DFT results

TlRbO [P4/nmm, No. 129] by SevenNet-l3i5+D3(BJ) (machine-learned potential) → min. optical phonon freq. at Γ (imag. as negative) 26.43 cm^-1
Zn2SeTe [P3m1, No. 156] by DFT-PBE → min. optical phonon freq. at Γ (imag. as negative) 44.35 cm^-1
GeSiN2O [Cm], -2.25% biaxial strain in the (100) plane by DFT-PBEsol → min. optical phonon freq. at Γ (imag. as negative) 210.1 cm^-1, orientationally averaged electronic relative permittivity εr,∞ 3.759, static refractive index n(0) averaged over directions 1.939
rock-salt lithium chloride, +2% biaxial strain parallel to (001) by PET-MAD-S 1.6 (machine-learned potential) → min. optical phonon freq. at Γ (imag. as negative) 141.9 cm^-1
InGaPSb [Pmm2] by DFT-PBEsol → min. optical phonon freq. at Γ (imag. as negative) 48.86 cm^-1
ZnHgMg2S4 [Cm, No. 8] by DFT-PBEsol → min. optical phonon freq. at Γ (imag. as negative) 35.50 cm^-1
Ge3Si5 [Pmm2, No. 25], +1.5% biaxial strain parallel to (001) by SevenNet-0 (machine-learned potential) → min. optical phonon freq. at Γ (imag. as negative) 95.37 cm^-1
AlAg2Li [P4/mmm, No. 123], +1.5% biaxial strain parallel to (001) by BLYP → min. optical phonon freq. at Γ (imag. as negative) 56.74 cm^-1
SnPbSr2O6 [I4/m, No. 87] by DFT-PBE → min. optical phonon freq. at Γ (imag. as negative) -111.2 cm^-1
MoHfC [P31m, No. 157] by PET-MAD-S 1.6 (machine-learned potential) → min. optical phonon freq. at Γ (imag. as negative) 90.65 cm^-1
Sc4InN5 [R-3m, No. 166] by PET-OMAD-S (machine-learned potential) → min. optical phonon freq. at Γ (imag. as negative) 99.59 cm^-1
InCdScO4 [R3m, No. 160], under 7.5 GPa by PET-OMat-S (machine-learned potential) → min. optical phonon freq. at Γ (imag. as negative) 51.13 cm^-1
GaInCu2O4 [P-3m1, No. 164], +0.8% biaxial strain parallel to (10-10) by PET-OMat-S (machine-learned potential) → min. optical phonon freq. at Γ (imag. as negative) 40.57 cm^-1
K2ClBr [R-3m, No. 166], biaxially strained by +2.25% in the (0001) plane, cell otherwise fixed by PET-OMat-S (machine-learned potential) → min. optical phonon freq. at Γ (imag. as negative) 70.81 cm^-1
LaC2 [I4/mmm], on the lattice of YC2 by PET-OMAD-S (machine-learned potential) → min. optical phonon freq. at Γ (imag. as negative) 282.5 cm^-1
W4MoN5 [P-6m2] by PET-OMAD-S (machine-learned potential) → min. optical phonon freq. at Γ (imag. as negative) 50.41 cm^-1
rutile germanium dioxide, under 12 GPa by DFT-PBEsol → min. optical phonon freq. at Γ (imag. as negative) 126.8 cm^-1, orientationally averaged electronic relative permittivity εr,∞ 4.187, static refractive index n(0) averaged over directions 2.046, optical anisotropy Δn (ne − no) 0.076 [experiment: GeO2 (P42/mnm) at ambient pressure: electronic permittivity = 4.1 (in the basal plane); GeO2 (crystalline, 6-coordinated Ge, P42/mnm) at ambient pressure: refractive index = 2.016 (at 589 nm, mean over crystal directions if anisotropic); GeO2 (hexagonal, P3121) at ambient pressure: size of the birefringence = 0.04]
silicon [P6_3/mmc, No. 194] by DFT-PBEsol → min. optical phonon freq. at Γ (imag. as negative) -89.03 cm^-1
RbMg2AsSe [I-4m2], -1.5% biaxial strain in the (001) plane by DFT (r2SCAN) → min. optical phonon freq. at Γ (imag. as negative) 28.45 cm^-1
NiNbTi2Si8 [Pmm2, No. 25] by PET-OMat-S (machine-learned potential) → min. optical phonon freq. at Γ (imag. as negative) -78.71 cm^-1
AlGa3N4 [P3m1, No. 156], +2% [0001] uniaxial strain, lateral dimensions fixed by DFT-PBE → min. optical phonon freq. at Γ (imag. as negative) 107.9 cm^-1, orientationally averaged electronic relative permittivity εr,∞ 5.660, static refractive index n(0) averaged over directions 2.379
CdLi2Ge [Fm-3m, No. 225] by DFT (r2SCAN) → min. optical phonon freq. at Γ (imag. as negative) 85.09 cm^-1
AuInSb2 [P3m1, No. 156] by PET-OMat-S (machine-learned potential) → min. optical phonon freq. at Γ (imag. as negative) 41.16 cm^-1
Mo3WO12 [Pm, No. 6], +2.4% biaxial strain parallel to (001) by rVV10 → min. optical phonon freq. at Γ (imag. as negative) 48.67 cm^-1